First-principles data

Crystal & Space group & Case & Functional & Remark & Result & experimental value \\
\hline
Fe2P2O7 & C2/m & (010) surface, 11.9 Å film & r²SCAN & - & maximum local spin moment 3.485 μ_B & - \\
Ge₂Pd₂Pt & Cmc2₁ & - & r²SCAN & - & V/N 16 Å^3/atom & - \\
NbS₂Se₂W & P3m1 & neutral niobium-site vacancy (next to 6 Se), supercell of 48 atoms & rVV10 & - & mean density of states in a window of roughly ±0.4 eV centred on E_F 0.333 states/eV per atom & - \\
O₈Ta₂Zn₃ & C2/c & hydrogen-for-oxygen substitution (site 3 of 4), site fraction 1/16 & evGW@r²SCAN & - & calculated maximum gap around the Fermi energy 3.721 eV; calculated energy separation between the highest filled and lowest empty states 2.116 eV & undoped O8Ta2Zn3 (C2/c): band gap 4.5 eV (powder, UV-Vis diffuse reflectance) \\
Al₅Pt₄Rh & P4/m & - & PBEsol & - & mean density of states in a window of roughly ±0.2 eV centred on E_F 0.351 states/eV per atom & - \\
MgPt₆Sn & P4/mmm & neutral magnesium-site vacancy, vs. pure elements, 32 atoms/cell & r²SCAN & - & formation energy E_f 3.6 eV & - \\
ordered Cs₀.₅K₀.₅PbBi & Cm & - & r²SCAN+rVV10 & - & mean density of states in a window of roughly ±0.4 eV centred on E_F 0.103 states/eV per atom & - \\
In₂Pt₅Rh & Pbam & gold-for-rhodium substitution, site fraction 1/4 & HSE06 & - & mean density of states in a window of roughly ±0.4 eV centred on E_F 0.557 states/eV per atom & - \\
Cs₂Pb₂Se₄Sr & C2/m & (100) facet, t_film = 8.3 Å & MACE-MPA-0 (machine-learned potential) & - & surface energy γ 0.1 J/m² & - \\
FePd₄Pt₄ & I4/mmm & (110) facet, t_film = 17.4 Å & PET-OMat-S (machine-learned potential) & - & surface energy γ 1.6 J/m² & - \\
ordered Hf₀.₅Zr₀.₅S₀.₅Se₁.₅ & Cm & - & r²SCAN+rVV10 & doubtful & electron effective mass 0.49 m₀ & - \\
Ag₂Au₅In₃ & C2/c & (001) facet, t_film = 10.3 Å & SOGGA & doubtful: it includes the strain energy of another functional's geometry & surface energy γ 1.0 J/m² & - \\
AgBrCl & P2₁/m & atomically thin sheet, 1 ML & rVV10 & - & ΔH_f -0.4 eV atom⁻¹ & - \\
Ba₂I₂MgS₂ & I4/mmm & - & LDA & - & electron effective mass 0.47 m₀ & - \\
CrIr₇ & Fm3̄m & - & HSE06 & - & mean density of states in a window of roughly ±0.4 eV centred on E_F 0.602 states/eV per atom; spin polarization near E_F 15.07 %; maximum local spin moment 3.053 μ_B & - \\
AlS₂Sn & R3̄m & neutral aluminum-site vacancy, vs. pure elements, 28 atoms/cell & PET-OMAD-S (machine-learned potential) & - & formation energy E_f 3.3 eV & - \\
InIrMg₂O₆ & R3 & neutral native iridium interstitial, vs. pure elements, 40 atoms/cell & r²SCAN & not the ground state & formation energy E_f 1.6 eV & - \\
Pt₂S₈SnTi & P2/m & niobium-for-platinum substitution (site 1 of 2), site fraction 1/4 & HSE06 & doubtful: it includes the strain energy of another functional's geometry & substitutional energy -1.2 eV & - \\
Heusler AlCu₂Ti & - & rhenium-for-copper substitution, dopant: Re, 25% & r²SCAN+rVV10 & - & mean density of states in a window of roughly ±0.4 eV centred on E_F 0.492 states/eV per atom & - \\
GeSe & - & aluminum-for-germanium substitution in a sheet, dopant: Al, 3.7% & r²SCAN & doubtful & valence band maximum below the vacuum level 4.9 eV & - \\
CaInMg & I4/mmm & - & HSE06 & - & mean density of states in a window of roughly ±0.4 eV centred on E_F 0.541 states/eV per atom & - \\
Nb & Fd3̄m & (111) facet, t_film = 6.6 Å & MEAM (force field) & - & surface energy γ 2.1 J/m² & Nb (Im-3m): mean surface energy 2.1 J/m² (high temperature, printed temperature unit doubtful) \\
Fe₂GaNi & I4/mmm & - & PBEsol & - & mean density of states in a window of roughly ±0.4 eV centred on E_F 0.864 states/eV per atom; spin polarization near E_F -18.84 %; maximum local spin moment 2.176 μ_B & - \\
ErGaPd & Pnma & - & PBEsol & - & lattice constant a 6.849 Å; unit-cell parameter b 4.394 Å; c 7.561 Å; volumetric mass density 10.03 g/cm^3; mean nearest-neighbor separation 2.670 Å; closest atom–atom distance 2.572 Å & - \\
Pt5Ni4Cu & P4/mmm & - & PBEsol+DMFT & - & maximum dynamically screened moment of a d shell in the paramagnetic state 0.363 μ_B; largest unscreened (instantaneous) d-shell local moment 1.069 μ_B; quasiparticle mass enhancement 1.578 & - \\
Au₃CaSn₃ & P2₁/m & (110) facet, t_film = 8.0 Å & HSE06 & - & mean density of states in a window of roughly ±0.2 eV centred on E_F 0.287 states/eV per atom & - \\
GaHf₂N & R3̄m & (112̄0) facet, t_film = 4.8 Å & HSE06 & - & calculated E_g 0.0 eV & - \\
Al₄O₇Sr & C2/c & tellurium-for-aluminum substitution (site 1 of 2), site fraction 1/8 & HSE06 & - & calculated maximum gap around the Fermi energy 1.866 eV; calculated energy separation between the highest filled and lowest empty states 1.866 eV; net μ_spin per cell 1 μ_B & Al4O7Sr (C2/c): optical gap 5.11 eV (powder, doped with 15% Dy3+, combustion synthesis, UV absorption) \\
In₆LaY₂ & P6/mmm & (101̄0) facet, t_film = 7.4 Å & r²SCAN & - & surface energy γ 0.8 J/m² & - \\
ordered Hf₀.₆Zr₀.₄S₀.₈Se₁.₂ & Cm & - & HSE06+D3 & - & lattice constant a 14.03 Å; unit-cell parameter b 3.705 Å; c 14.24 Å; volumetric mass density 5.921 g/cm^3; mean nearest-neighbor separation 2.594 Å; interaxial angle β in the conventional cell 91.37 ° & - \\
Au₃KSn₃ & Pmmn & (100) facet, t_film = 11.6 Å & HSE06 & - & calculated E_g 0.0 eV & - \\
Cu₂F₆La & C2/m & (010) facet, t_film = 8.1 Å & HSE06 & doubtful: it includes the strain energy of another functional's geometry & surface energy γ 0.2 J/m² & - \\